With r²SCAN+U, we obtain for triclinic Ag2Fe2ZrO5 (P1) a volume of 12.4 Å³ per atom.

With r²SCAN, we obtain for hexagonal BaLaO2 (P63/mmc) a volume of 19.6 Å³ per atom.

With r²SCAN+rVV10, we obtain for Ga2C2ON4 (R-3) a volume of 10.7 Å³ per atom.

With r²SCAN+U+rVV10, we obtain for monoclinic K4AgCuSiF12 (P2/m) a volume of 14.5 Å³ per atom.

With r²SCAN, we obtain for orthorhombic CoRh2 (Pnma) a volume of 13.1 Å³ per atom.

Calculations on tetragonal MnCoGa2 (I4/mmm) with r²SCAN yield a volume of 13.1 Å³ per atom. When MnCoGa2 (Fm-3m) is measured, the volume is 12.47 Å³/atom (diffraction).

Calculations on rhombohedral Na2Ni3Cl8 (R-3m) with r²SCAN+U yield a volume of 21.8 Å³ per atom.

With r²SCAN, we obtain for CaCo3Cu5 (Amm2) a volume of 13.4 Å³ per atom.

With r²SCAN, we obtain for orthorhombic Ba2Mg3O5 (Cmcm) a volume of 14.3 Å³ per atom.

With r²SCAN, we obtain for ZrTiO4 (Cmmm) a volume of 11.6 Å³ per atom.

Calculations on rhombohedral ScInO3 (R3c) with r²SCAN yield a volume of 12.2 Å³ per atom.

With r²SCAN+rVV10, we obtain for orthorhombic hafnium dioxide (Pnma) a volume of 11.5 Å³ per atom. Experimentally, HfO2 (P21/c) has a volume of 11.53 Å³/atom (diffraction).

With r²SCAN+U, we obtain for Sr2TiReO6 (Fm-3m) a volume of 12.3 Å³ per atom.

Calculations on rhombohedral AlVO3 (R3c) with r²SCAN+U yield a volume of 9.3 Å³ per atom.

With r²SCAN, we obtain for NbFeCoGa (F-43m) a volume of 13.2 Å³ per atom.

Calculations on trigonal ScIn3S6 (P3m1) with r²SCAN+rVV10 yield a volume of 23.3 Å³ per atom.

Calculations on triclinic K8Pb2O7(O2) (P1) with r²SCAN yield a volume of 20.4 Å³ per atom.

With r²SCAN, we obtain for orthorhombic Ti2GaSi (Pmc21) a volume of 15.6 Å³ per atom.

With r²SCAN+rVV10, we obtain for orthorhombic VSnAs2 (Pmmn) a volume of 20.0 Å³ per atom.

With r²SCAN+rVV10, we obtain for orthorhombic tribarium diantimonide (Pnma) a volume of 43.5 Å³ per atom.

Calculations on orthorhombic HfO(C2O4) (Pnna) with r²SCAN+rVV10 yield a volume of 11.8 Å³ per atom.

With r²SCAN, we obtain for BaZnTi2N4 (P4/nmm) a volume of 14.0 Å³ per atom.

Calculations on orthorhombic CaAuAlO4 (P212121) with r²SCAN yield a volume of 13.0 Å³ per atom.

Calculations on orthorhombic LaThCo4B4 (F222) with r²SCAN yield a volume of 12.7 Å³ per atom.